Compound, Space group, Case, Functional, Remark, Result, measured
SrMgPdSi2, "I-4m2, #119", -, DFT (r2SCAN), -, volume 19.8 Å³/atom, -
Cs5AuBr4, I4/mmm, "(001) surface, 18.0 Å film", r2SCAN+SOC, doubtful: it includes the strain energy of another functional's geometry, surface energy 0.10 J/m2, -
Ni2In2Bi, P3m1, "neutral Ni interstitial, 30-atom cell", DFT (PBEsol), -, density of states within about 0.4 eV of the Fermi level 0.487 states/eV per atom, -
Cd4Zn4SeO7, "Cm, #8", middle impurity pair, hybrid DFT (HSE06), doubtful: it includes the strain energy of another functional's geometry, interaction energy of the pair (negative for attraction) -0.925 eV, -
Fe3RuZn12, "Amm2, #38", -, HSE12s, not the ground state, net magnetic moment 0.52 μB/atom, -
NaSr3TaO6, "R-3c, #167", "neutral V_{Sr}, periodic cell with 44 atoms", hybrid DFT (HSE06), -, theoretical widest gap near the Fermi level 3.960 eV; theoretical gap between filled and empty levels 0.947 eV; net spin moment of the cell 2 μB; largest spin moment on one atom 0.671 μB, -
LaNi3GaB, "P-31m, #162", -, hybrid DFT (HSE06), -, density of states within about 0.4 eV of the Fermi level 0.485 states/eV per atom, -
NbSeSI2, P-1, -, HSE06+D3, -, theoretical smallest direct gap 2.264 eV, -
PbGeI4, "C2/m, #12", "ultrathin sheet, 2-layer", hybrid DFT (HSE06), -, mean electron effective mass 0.25 m_e, -
CeNiAs, "P-6m2, #187", -, DFT (LDA), -, density of states within about 0.4 eV of the Fermi level 2.683 states/eV per atom; spin polarisation near the Fermi level 22.90 %; largest spin moment on one atom 0.260 μB, -
Ga2AlAsTe3(010) surface, "Cm, #8", 8.2-Å-thick slab, HSE03, -, theoretical smallest direct gap 1.741 eV, -
Sn2Ge5, "P1, #1", "neutral Ge_{Sn} (site 2 of 4), periodic cell with 28 atoms", r2SCAN+SOC, -, density of states within about 0.4 eV of the Fermi level 0.044 states/eV per atom, -
SrAl2Te4, "Cccm, #66", "Sb_{Te} (site 2 of 2), site fraction 1/24", DFT (PBEsol), "doubtful: the moment doesn't fit the electron count, so bands are partly filled on this k-mesh", net spin moment of the cell 0.733 μB; largest spin moment on one atom 0.169 μB, -
Ti3VC2N2(010) surface, "Cm, #8", 5.9-Å-thick slab, r2SCAN+D3(BJ)-ATM, -, work function 3.69 eV, -
K2S2O5, "P2_1/m, #11", "neutral V_{S} (next to 2 O), 36-atom supercell, elemental reference states", DFT (r2SCAN), -, formation energy 3.31 eV, -
Sc2NO(001) surface, "C2/c, #15", 11.1-Å-thick slab, BEEF-vdW, doubtful: it includes the strain energy of another functional's geometry, surface energy 1.24 J/m2, -
Cs2ThH2S4, "P-1, #2", "Br_{S} (next to 2 Th), site fraction 1/16", MS1, doubtful, net spin moment of the cell 0.998 μB, -
Hg2SnGeAsP3, "P1, #1", -, DFT (PBEsol), -, volume 24.3 Å³/atom, -
Pd6SnTe2, P-62m, -, DFT (PBEsol), -, lowest optical phonon at the zone centre (negative if imaginary) 52.01 cm⁻¹, -
Cd2ZnSSe2(110) surface, "Cmc2_1, #36", 6.2-Å-thick slab, hybrid DFT (HSE06), -, ionization energy 6.09 eV, -
In4Sn4BiSb3, P3m1, -, hybrid DFT (HSE06), -, density of states within about 0.4 eV of the Fermi level 0.334 states/eV per atom, -
Au2AgIn2Sn, P-4m2, "Zn substituting for Au, 1 in 8", r2SCAN+rVV10, -, substitution energy 0.56 eV, -
Sc3S4, "Cmmm, #65", -, DFT (PBEsol), -, density of states within about 0.4 eV of the Fermi level 0.267 states/eV per atom; shear modulus (Hill average) 54.90 GPa; Young's modulus (Hill average) 133.7 GPa; Poisson's ratio (Hill average) 0.218, -
MnFe4Ni15, P4/mmm, "Cu substituting for Fe (site 2 of 2), 25% Cu", WC, -, density of states within about 0.4 eV of the Fermi level 0.877 states/eV per atom; spin polarisation near the Fermi level -45.05 %; net spin moment of the cell 21.03 μB; largest spin moment on one atom 3.201 μB, -
ZrNi2Cu, "I4/mmm, #139", -, DFT (LDA), -, density of states within about 0.2 eV of the Fermi level 0.428 states/eV per atom; mean Fermi velocity 4.318 10⁵ m/s, -
La3Pd5Si, "C2/m, #12", -, r2SCAN+SOC, -, density of states within about 0.4 eV of the Fermi level 0.487 states/eV per atom, -
U2PdS4, "Fdd2, #43", "Cu_{Pd}, site fraction 1/4", SevenNet-l3i5 (machine-learned potential), -, substitution energy 0.68 eV, -
cubic MgO2, -, "Li_{Mg}, site fraction 1/16", hybrid DFT (HSE06), -, theoretical widest gap near the Fermi level 5.652 eV; theoretical gap between filled and empty levels 0.291 eV; net spin moment of the cell 1 μB; largest spin moment on one atom 0.092 μB, "MgO2 (Pa-3): optical gap = 4.41 eV (nanostructure, UV-Vis absorption)"
CdZnO2, C2/m, -, DFT (PBEsol), -, bulk modulus 163 GPa, -
Sr2ZnTeO6, "C2/m, #12", "F_{O} (5-fold site), site fraction 1/24", DFT (PBEsol), -, substitution energy -0.37 eV, -
AuCu2Zn(110) surface, "Pmm2, #25", 10.8-Å-thick slab, TASK, -, work function 4.54 eV, -
CdPtRh2O6, "Cmmm, #65", "S_{O} (2-fold site), site fraction 1/24", DFT (PBEsol), -, density of states within about 0.4 eV of the Fermi level 0.594 states/eV per atom, -